{"formula": "rhombohedral BiBr6InLi2", "sg": "R-3, No. 148", "xc": "MACE-MPA-0 (machine-learned potential)", "volume [Å³/atom]": 34.4}
{"formula": "cubic PtZn7", "sg": "Fm-3m, No. 225", "xc": "DFT-r2SCAN", "volume [Å³/atom]": 14.0}
{"formula": "orthorhombic Ca2O3Ta", "sg": "Immm, No. 71", "xc": "PET-OMat-S (machine-learned potential)", "volume [Å³/atom]": 12.4}
{"formula": "orthorhombic Al2CoGa", "sg": "Cmcm, No. 63", "xc": "r2SCAN+rVV10", "volume [Å³/atom]": 13.7}
{"formula": "monoclinic Au2Li2SSe", "sg": "C2/m, No. 12", "case": "-0.5% biaxial strain in the (010) plane", "xc": "DFT-r2SCAN", "volume [Å³/atom]": 23.4}
{"formula": "monoclinic FeIrZn4", "sg": "C2/m, No. 12", "xc": "DFT-r2SCAN", "volume [Å³/atom]": 13.4}
{"formula": "red lead (O4Pb3)", "case": "-1% biaxial strain in the (100) plane", "xc": "SevenNet-0 (machine-learned potential)", "volume [Å³/atom]": 19.7, "experiment": "unstrained O4Pb3 (P42/mbc): volume 18.20 Å³/atom (293 K, diffraction)"}
{"formula": "rhombohedral Bi3Mg2RbZn2", "sg": "R-3m, No. 166", "xc": "PET-MAD-S 1.6 (machine-learned potential)", "volume [Å³/atom]": 31.0}
{"formula": "tetragonal S", "sg": "P41212, No. 92", "case": "at 4 GPa", "xc": "HSE06+D3(BJ)", "volume [Å³/atom]": 18.4, "experiment": "S (Fddd) at ambient pressure: volume 25.52 Å³/atom (diffraction)"}
{"formula": "rhombohedral AgCu2In4", "sg": "R-3m, No. 166", "xc": "DFT-PBEsol", "volume [Å³/atom]": 20.3}
{"formula": "B2 NiTi", "sg": "Pm-3m", "case": "at 8 GPa", "xc": "PET-MAD-S 1.6 (machine-learned potential)", "volume [Å³/atom]": 12.7, "experiment": "NiTi (P21/m) at ambient pressure: volume 13.73 Å³/atom (diffraction)"}
{"formula": "Cu2MgSnS2Se2", "sg": "C2", "xc": "DFT-r2SCAN", "volume [Å³/atom]": 22.2}
{"formula": "trigonal Cs2F6Mn", "sg": "P-3m1, No. 164", "case": "+1% biaxial strain in the (0001) plane", "xc": "PET-OMat-S (machine-learned potential)", "volume [Å³/atom]": 19.6}
{"formula": "rhombohedral Cu2NiSn4", "sg": "R-3m, No. 166", "case": "-1.5% biaxial strain in the (0001) plane", "xc": "DFT-r2SCAN", "volume [Å³/atom]": 19.2}
{"formula": "delafossite LaCuO2", "sg": "R-3m", "case": "+1.6% biaxial strain in the (10-10) plane", "xc": "DFT-PBEsol", "volume [Å³/atom]": 18.0, "experiment": "unstrained LaCuO2 (R-3m): volume 18.10 Å³/atom (diffraction)"}
{"formula": "tetragonal GeMn8", "sg": "I4/mmm, No. 139", "case": "-0.8% biaxial strain in the (001) plane", "xc": "HSEsol", "volume [Å³/atom]": 10.3}
{"formula": "rhombohedral B4InNP4", "sg": "R3m, No. 160", "xc": "DFT-PBEsol", "volume [Å³/atom]": 12.4}
{"formula": "monoclinic HfTe4V2", "sg": "Cm, No. 8", "xc": "MACE-MPA-0 (machine-learned potential)", "volume [Å³/atom]": 25.3}
{"formula": "TiIr", "sg": "P4/mmm", "case": "-0.8% uniaxial strain along [110]", "xc": "DFT-HSE06", "volume [Å³/atom]": 14.7, "experiment": "unstrained TiIr (P4/mmm): volume 15.21 Å³/atom (diffraction)"}
{"formula": "Ba2IrO4", "sg": "I4/mmm", "case": "+1.6% biaxial strain in the (100) plane", "xc": "DFT-r2SCAN", "volume [Å³/atom]": 15.6}
{"formula": "tetragonal CdGeN2", "sg": "I-42d, No. 122", "xc": "SCAN0", "volume [Å³/atom]": 12.8}
{"formula": "orthorhombic Ni2Te", "sg": "Cmcm, No. 63", "xc": "rVV10", "volume [Å³/atom]": 18.2}
{"formula": "rhombohedral Ge5Se7Sn2", "sg": "R-3m, No. 166", "case": "-3% biaxial strain in the (0001) plane", "xc": "DFT-PBEsol", "volume [Å³/atom]": 22.1}
{"formula": "C7H5Bi", "sg": "Pc", "xc": "HSE06+D3", "volume [Å³/atom]": 12.3}